Calculated properties

DFT (r2SCAN) run on tetragonal IrLa₄ (I4₁/amd) finished: volume = 35.3 Å³/atom
r2SCAN+U run on scheelite-type calcium tungsten oxide finished: shear modulus = 38 GPa, Young's modulus = 99 GPa; vs experimental value: shear modulus = 37.4 GPa (scheelite, single crystal, 298 K, isotropic average), Young's modulus = 96 GPa
HSE06 (on a learned potential's structures, which DFT didn't relax again where its forces were small, with any size correction from that potential's own relaxations, and in HSE06's lattice) run on BaSr3Ti4O12 (P4/mmm) (remark: here with no correction for the supercell's size) finished: migration barrier for O by vacancies along the easiest path, by HSE06 = 0.67 eV
DFT (r2SCAN) run on Cu6Zn3Sn3Se4S8 (Cm) finished: density = 5.00 g/cm³, energy above competing phases = 19 meV/atom, cohesive energy = 3.49 eV/atom
r2SCAN+rVV10 run on tetragonal SnZnTl₂Te₄ (I-42m), (110) face (remark: may be polar) finished: surface energy = 0.56 J/m2
r2SCAN+rVV10 run on monoclinic GdRb₃Br₆ (C2), (110) face finished: surface energy = 0.18 J/m2
DFT (r2SCAN) run on orthorhombic RuCoMn₆ (Cmmm) finished: energy of formation = -0.14 eV/atom
r2SCAN+rVV10 run on rhombohedral YInB₂O₆ (R-3), (10-14) face finished: semilocal electron affinity = 2.41 eV, semilocal ionisation energy = 7.12 eV
r2SCAN, against HSE06's band edges run on orthorhombic BaTi₄O₉ (barium tetratitanate) (Pmmn), point defect Sᵢ finished: defect's donor level, below the conduction-band bottom = 1.60 eV, defect's acceptor level, above the valence-band top = 2.87 eV, defect's deepest level, from the nearer band edge = 1.84 eV
r2SCAN+rVV10 run on Sr2CaWO6 (P21/c) finished: bulk modulus = 132 GPa
the study of doping limits (r2SCAN+rVV10, against HSE06's band edges) run on Sn2SeS (Pmc21) finished: n-type doping limit below the conduction-band bottom = 0.03 eV, p-type doping limit above the valence-band top = -0.56 eV
hybrid DFT (HSE06) run on double perovskite TaInSr₂O₆ finished: theoretical least direct gap = 6.01 eV; vs experimental value: band gap = 3.84 eV (powder, diffuse reflectance)
DFT (r2SCAN) run on rhombohedral Y₂SrO (R-3m) finished: density = 4.45 g/cm³, energy above competing phases = 274 meV/atom, cohesive energy = 4.56 eV/atom, states at Fermi level = 0.26 per eV per atom
DFT (r2SCAN) run on rhombohedral Ti₄CN (R-3m) finished: volume = 12.8 Å³/atom
r2SCAN+rVV10 run on rhombohedral Au₂Sr₃ (R-3) finished: volume = 32.5 Å³/atom; vs experimental value: volume = 32.59 Å³/atom (diffraction)
r2SCAN+rVV10 run on orthorhombic GaLa₂Te (Cmcm) finished: largest atomic moment = 0.12 μB, magnetisation = 0.00 T, size of the spin polarisation at Fermi level = 0.00 %, lead of parallel spins over the best other order = -6 meV per magnetic atom
the study of adsorption in HSE06+D4 (starting from r2SCAN's structures) run on TlFe(BO3)2 (R-3), (10-14) surface finished: adsorption energy of H2O by HSE06+D4 = -1.06 eV, adsorption energy of NH3 by HSE06+D4 = -1.34 eV, adsorption energy of H2O less that of NH3 by HSE06+D4 = 0.28 eV
DFT (r2SCAN) run on rhombohedral SnGaO₂ (R-3m), neutral point defect Vac_O finished: change of the net moment by a vacancy = 0.00 μB
DFT (r2SCAN) run on orthorhombic CoFe₂B₂ (Cmmm) finished: largest atomic moment = 2.42 μB, magnetisation = 1.73 T, size of the spin polarisation at Fermi level = 47 %, lead of parallel spins over the best other order = 10 meV per magnetic atom
hybrid DFT (HSE06) run on tetragonal GaCd₂CuSe₄ (I-42m) finished: volume = 25.5 Å³/atom
DFT (r2SCAN) run on ilmenite-type lithium metaarsenate finished: energy of formation = -1.72 eV/atom
hybrid DFT (HSE06) run on Rb3KNb4(PO4)8 (P-1) finished: net moment = 0.00 μB/atom
r2SCAN+U run on monoclinic Ti₃FeKO₈ (Cm) finished: energy of formation = -2.87 eV/atom
r2SCAN (on a learned potential's structures, which DFT didn't relax again where its forces were small, with any size correction from that potential's own relaxations) run on tetragonal K₃Nb(O₂)₄ (potassium tetraperoxoniobate) (I-42m) (remark: here with no correction for the supercell's size) finished: migration barrier for interstitial H in all three directions = 0.485 eV